YScGa$_{2}$O$_{6}$ [P-3m1, trigonal] by r2SCAN => unit-cell edge length a 3.404 Å, c-axis length 11.70 Å, density ρ 5.226 g/cm^3, mean nearest-neighbor separation 1.985 Å, shortest Ga–X distance (X in the first shell) 1.914 Å, maximum distance from Ga to its first-shell neighbors 1.965 Å
T1-phase NaNbO3 [Cmcm] by PBEsol => calculated lowest direct bandgap 1.796 eV; vs measured: NaNbO3 (Pbcm): smallest direct gap 4.45 eV (295 K, spectroscopic ellipsometry)
perovskite SrTaNO$_{2}$ [I4/mcm, tetragonal] by r2SCAN (remark: doubtful: it includes the strain energy of another functional's geometry) => formation energy -2.7 eV/atom
ZrHfO$_{4}$ [Cmmm, orthorhombic] by HSE06 => calculated lowest direct bandgap 5.330 eV
BiP, 2D sheet by PBE (remark: doubtful) => vacuum work function 3.7 eV
BaHfInSn$_{2}$ [Cmmm, orthorhombic] by PET-OMAD-S (machine-learned potential) => formation energy -0.3 eV/atom
ZrHf2TiS8 [C222], +3% uniaxial strain along [001], other dimensions held by PBE => calculated bandgap 0.3 eV
NiCdTi$_{2}$O$_{6}$ [R3, rhombohedral] by r2SCANh => calculated bandgap 3.9 eV
RuNiAl$_{2}$ [P4/mmm, tetragonal], -1.5% [100] uniaxial strain, lateral dimensions fixed by PBE => density of electronic states g(E) within roughly 0.2 eV on either side of the Fermi level 0.344 states/eV per atom, Fermi-surface average of v$_{F}$ 5.360 10⁵ m/s
CrPS$_{4}$ [C2/m, monoclinic] by r2SCAN => net spin moment 0.5 μB per atom
B2 TaRu by PET-MAD-S 1.6 (machine-learned potential) (remark: doubtful: the cell is unstable against strain in DFT) => C11 211.1 GPa, C12 218.1 GPa, C44 82.80 GPa
Zr$_{2}$Nb$_{3}$C$_{2}$N$_{3}$ [I4mm, tetragonal] by PBE => atomic volume 12 Å3/atom